First-principles data

PBE gives trigonal GaSc2H9 (space group #164) a directional harmonic mean hole mass ⟨1/m_h*⟩⁻¹ of 0.697 mₑ.

PBE+D3(BJ) predicts that tetragonal Na3AsS4 (sodium thioarsenate) (space group #114) (-1.2% (100) biaxial strain) has a V/N of 20.5 Å3/atom.

PBE gives orthorhombic LaNiHgSi (space group #65) (at the lattice parameters of LaNiZnSi) a theoretical E_g of 0.00 eV.

PBE gives Ba4CaZr5O15 (space group Cmmm) (-1% uniaxial strain along [001]) a strain energy E_s of 1.252 meV/atom and a uniaxial stress (+ tensile, − compressive) of -2.759 GPa.

HSE03 gives Ga3As2Sb (space group I-4m2) a theoretical smallest valence-to-conduction band gap at the same k-point of 0.732 eV.

vdW-DF-C09 predicts that trigonal MgCdZn8O10 (space group #156) (uniaxial strain ε = +1% along [1-100]) has a theoretical E_g of 0.31 eV.

r2SCAN+rVV10 predicts that monoclinic GaScB2N4 (space group #8) has a theoretical smallest valence-to-conduction band gap at the same k-point of 2.480 eV.

PBE predicts that cubic Zr4C3N (space group #221) has a mean density of states in a window of roughly ±0.2 eV centred on E_F of 0.197 states/eV per atom.

GFN1-xTB (tight binding) predicts that tetragonal HfTi6N7 (space group #139) (-2% (001) biaxial strain) has a strain energy E_s of 10.20 meV/atom and a mean in-plane stress (negative in compression) of -9.788 GPa.

PET-OMat-S (machine-learned potential) predicts that CdMg2CoO4 (space group Pm) (remark: without LO-TO splitting) has a highest phonon wavenumber at q = 0 (without LO–TO splitting) of 568 cm⁻¹.

EAM (force field) predicts that orthorhombic PtNiAgCu5 (space group #25) has a polycrystalline shear modulus in the Voigt-Reuss-Hill approximation of 37.29 GPa, a Hill Young's modulus E_H of 100.9 GPa, a ν (Hill average) of 0.352, a longitudinal sound velocity v_l (polycrystalline) of 3.820 km s⁻¹, a shear sound speed (polycrystalline) of 1.824 km s⁻¹ and a Debye temperature derived from elastic moduli of 262.6 K.

Experiment gives ZnCr2O4 (Fd-3m) a volume of 10.32 Å³/atom (298 K, diffraction). PBEsol gives ZnCr2O4 (space group I41/amd) a V/N of 10.1 Å3/atom.

PBE+D3(BJ) predicts that monoclinic ordered W0.25Mo0.75Te2 (space group #6) (under biaxial strain of +2% in the (001) plane, other dimensions fixed) has an average nearest-neighbor distance of 2.737 Å, a shortest W nearest-neighbour distance of 2.703 Å and a longest W bond length in the first coordination shell of 2.920 Å.

PBE predicts that orthorhombic InGaAsSb (space group #25) (+2.4% (001) biaxial strain) has a lowest optical-branch frequency at the BZ center (negative for an imaginary mode) of 49.96 cm⁻¹.

SCAN gives tetragonal BaCaHf2O6 (space group #123) (remark: doubtful) a directional harmonic mean hole mass ⟨1/m_h*⟩⁻¹ of 1.276 mₑ.

When MgSiN2 (wurtzite-type superstructure, orthorhombic, Pna21) is measured, the band gap is 5.6 eV (powder, X-ray absorption and emission spectroscopy). PBE gives MgSiN2 (space group R3m) a theoretical E_g of 1.57 eV.

PBE predicts that SnGe2N4 (space group R3m) (+0.8% biaxial strain in the (0001) plane) has a strain energy E_s of 1.859 meV/atom and a mean in-plane stress (negative in compression) of 3.554 GPa.

PBEsol predicts that A15 vanadium-gallium (external pressure of 4 GPa) has a V/N of 12.9 Å3/atom.

PBEsol predicts that beta-BiPd (-0.8% (100) biaxial strain) has a longest Bi bond length in the first coordination shell of 3.211 Å and a strain component in the direction normal to (100) of 1.178 %.

PBE predicts that BaSrTi2O6 (space group Pm) has a unit-cell edge length a of 4.035 Å, a b of 3.962 Å, a length of lattice vector c of 8.058 Å, a D_calc of 5.372 g/cm^3, an average nearest-neighbor distance of 2.063 Å and a cell angle beta (conventional cell) of 90.35 degrees.

PET-OMat-S (machine-learned potential) predicts that tetragonal Ti2IrCu (space group #123) has a ΔH_f of -0.48 eV per atom.

SevenNet-0 (machine-learned potential) predicts that monoclinic Pd2PtNiSi4 (space group #6) has a ΔH_f of -0.56 eV per atom.

PET-OMAD-S (machine-learned potential) gives orthorhombic Hf2Ti5N7 (space group #71) (-2.4% (001) biaxial strain) a V/N of 9.6 Å3/atom.

PBE+D3(BJ) predicts that trigonal MoReS4 (space group #164) has a unit-cell edge length a of 3.137 Å, a length of lattice vector c of 23.90 Å, a D_calc of 6.691 g/cm^3 and an average nearest-neighbor distance of 2.396 Å.

PBEsol gives MgCdZnO3 (space group Cm) (at 8 GPa) a unit-cell edge length a of 10.91 Å, a b of 3.258 Å, a length of lattice vector c of 4.618 Å, a D_calc of 5.577 g/cm^3, an average nearest-neighbor distance of 1.967 Å and a shortest Mg nearest-neighbour distance of 1.924 Å.

r2SCAN+rVV10 predicts that trigonal GaB5N3Sb3 (space group #156) (external pressure of 4.5 GPa) has a D_calc of 6.209 g/cm^3, an average nearest-neighbor distance of 1.925 Å and a Sb-site bond distance averaged over the first neighbor shell of 2.478 Å.

PBE gives orthorhombic KAuO2 (potassium aurate) (space group #63) (uniaxial strain ε = +1% along [001]) (remark: doubtful) a directional harmonic mean hole mass ⟨1/m_h*⟩⁻¹ of 2.335 mₑ.

r2SCAN predicts that MgSiO3 (space group C2/m) (remark: doubtful) has a directional harmonic mean hole mass ⟨1/m_h*⟩⁻¹ of 9.181 mₑ.

vdW-DF-cx gives orthorhombic Au2PbP2 (space group #63) (-0.75% (001) biaxial strain) a mean density of states in a window of roughly ±0.2 eV centred on E_F of 0.338 states/eV per atom, a strain energy E_s of 1.320 meV/atom and a mean in-plane stress (negative in compression) of -1.375 GPa.

LDA gives cubic perovskite sodium antimonate (remark: doubtful) an average nearest-neighbor distance of 2.102 Å.

MACE-MPA-0 (machine-learned potential) predicts that HfTaO4 (space group Cmmm) has a lowest optical-branch frequency at the BZ center (negative for an imaginary mode) of 78.65 cm⁻¹.

Experimentally, AuBr (I41/amd) at ambient pressure has a volume of 27.85 Å³/atom (diffraction). MACE-MPA-0 (machine-learned potential) predicts that AuBr (space group I41/amd) (at 6 GPa) has a V/N of 24.9 Å3/atom.